Simulation summary

[DFT-PBEsol] A-type La₂O₃, -3.6% strain applied along the [0001] axis (remark: without LO-TO splitting): top optical phonon = 444 cm-1; vs expt.: unstrained La2O3 (P-3m1): highest zone-centre phonon 408 cm⁻¹ (single crystal, Raman spectroscopy)
[DFT-PBEsol] CaC₂ (space group I4/mmm), (100)-plane biaxial strain: +2.4%, cell clamped out of plane (remark: without LO-TO splitting): top optical phonon = 1856 cm-1; vs expt.: unstrained CaC2 (I4/mmm): highest zone-centre phonon 1860 cm⁻¹ (powder)
[EAM (force field)] AgCuTi (space group P3m1) (remark: without LO-TO splitting): top optical phonon = 241 cm-1
[PET-OMAD-S (machine-learned potential)] rocksalt LaSe (space group Fm3̄m) (remark: without LO-TO splitting): top optical phonon = 161 cm-1
[DFT-PBEsol] GaInP2 (space group P3m1) (remark: without LO-TO splitting): top optical phonon = 352 cm-1; vs expt.: GaInP2 (alloy, F-43m): highest zone-centre phonon 372 cm⁻¹ (infrared transmission)
[DFT-PBEsol] cubic perovskite RbZnF3 (space group Pm-3m) (remark: without LO-TO splitting): top optical phonon = 375 cm-1
[DFT-PBEsol] LaPd (space group Cmcm) (remark: without LO-TO splitting): top optical phonon = 125 cm-1
[PET-MAD-S 1.6 (machine-learned potential)] TiWGe₂ (space group P4mm) (remark: without LO-TO splitting): top optical phonon = 346 cm-1
[PET-OMAD-S (machine-learned potential)] BaHg (space group Pm3̄m) (remark: without LO-TO splitting): top optical phonon = 73 cm-1
[PET-MAD-S 1.6 (machine-learned potential)] Ag2CuAl (space group I-4m2) (remark: without LO-TO splitting): top optical phonon = 229 cm-1
[DFT-PBEsol] NaNCO (space group R3m), under 8 GPa (remark: without LO-TO splitting): top optical phonon = 2350 cm-1
[DFT-PBEsol] TiRhNiAl (space group P4mm) (remark: without LO-TO splitting): top optical phonon = 363 cm-1
[PET-OMAD-S (machine-learned potential)] LiCu2Ge (space group Fm-3m) (remark: without LO-TO splitting): top optical phonon = 405 cm-1
[PBE+D3] fluorite-type AuGa₂, under 10 GPa (remark: without LO-TO splitting): top optical phonon = 185 cm-1
[DFT-PBEsol] In₂ScN₃ (space group P3̄m1) (remark: without LO-TO splitting): top optical phonon = 586 cm-1
[MACE-MPA-0 (machine-learned potential)] Ti2CAs (space group R-3m) (remark: without LO-TO splitting): top optical phonon = 517 cm-1
[PET-OMAD-S (machine-learned potential)] γ-TiAl (space group P4/mmm), under 6 GPa (remark: without LO-TO splitting): top optical phonon = 338 cm-1
[DFT (r2SCAN)] tetragonal BaO2 (space group I4/mmm) (remark: without LO-TO splitting): top optical phonon = 911 cm-1; vs expt.: highest zone-centre phonon 843 cm⁻¹ (powder, Raman)
[DFT-PBEsol] B2 NiGa (remark: without LO-TO splitting): top optical phonon = 214 cm-1
[PET-OMAD-S (machine-learned potential)] ordered Ga₀.₂₅Al₀.₇₅As (space group P4̄m2) (remark: without LO-TO splitting): top optical phonon = 380 cm-1
[MACE-MPA-0 (machine-learned potential)] K2SrC2O6 (space group R-3m) (remark: without LO-TO splitting): top optical phonon = 1371 cm-1
[EAM (force field)] Ta₂PtAl₅ (space group P4/mmm) (remark: doubtful: it relaxed to a cell whose proportions differ from the given one's by over 8%; without LO-TO splitting): top optical phonon = 299 cm-1
[DFT-PBE] α-Ti (space group P6₃/mmc) (remark: without LO-TO splitting): top optical phonon = 175 cm-1
[PET-OMAD-S (machine-learned potential)] YTe (space group P6̄m2) (remark: without LO-TO splitting): top optical phonon = 186 cm-1
[PET-OMAD-S (machine-learned potential)] rock-salt CaO (space group Fm-3m), at 8 GPa (remark: without LO-TO splitting): top optical phonon = 312 cm-1; vs expt.: CaO (Fm-3m) at ambient pressure: highest zone-centre phonon 311 cm⁻¹
[DFT-PBEsol] ordered Ga₀.₅Al₀.₅P (space group R3m) (remark: without LO-TO splitting): top optical phonon = 439 cm-1
[DFT-PBEsol] BAlN₂ (space group P3m1) (remark: without LO-TO splitting): top optical phonon = 1019 cm-1
[PET-OMAD-S (machine-learned potential)] NaSnN (space group P6₃mc) (remark: without LO-TO splitting): top optical phonon = 533 cm-1
[PET-MAD-S 1.6 (machine-learned potential)] delta′-NbN, (0001)-plane biaxial strain: +2%, cell clamped out of plane (remark: without LO-TO splitting): top optical phonon = 652 cm-1
[DFT-PBEsol] LiZnPS₄ (space group I4̄) (remark: without LO-TO splitting): top optical phonon = 543 cm-1
[PET-OMat-S (machine-learned potential)] TiTaWC₃ (space group I4mm) (remark: without LO-TO splitting): top optical phonon = 694 cm-1
[revPBE] NaNSe₃ (space group R3̄c) (remark: doubtful: it relaxed to a cell whose proportions differ from the given one's by over 8%; without LO-TO splitting): top optical phonon = 632 cm-1